Computed values

orthorhombic Cs2KInP2 (Ibam)
functional: HSE
theoretical least direct gap: 1.70 eV
density: 3.80 g/cm³
energy above competing phases: -34 meV/atom

YAlO3 (Pnma)
functional: r2SCANh
theoretical least direct gap: 7.20 eV
density: 5.38 g/cm³
measured: density 5.35 g/cm³ (perovskite, from unit-cell volume)

hexagonal MgWO4 (magnesium tungsten oxide) (P63mc)
functional: GGA-PBE
theoretical least direct gap: 5.10 eV
measured: MgWO4 (wolframite, monoclinic, P2/c): band gap 4.06 eV

tetragonal Rb2CrCl4 (dirubidium tetrachlorochromate) (P42/mnm)
functional: r2SCAN+rVV10
theoretical least direct gap: 2.58 eV

cubic CsAlTiO4 (F-43m)
functional: r²SCAN
theoretical least direct gap: 5.11 eV

monoclinic Cs5Sr2F9 (C2/m)
functional: r²SCAN
theoretical least direct gap: 6.35 eV

orthorhombic ordered AlOBr0.5Cl0.5 (Pmm2)
functional: HSE
theoretical least direct gap: 5.82 eV

CoMn2FeO6(OH)2 (Pm)
functional: r²SCAN
theoretical least direct gap: 0.69 eV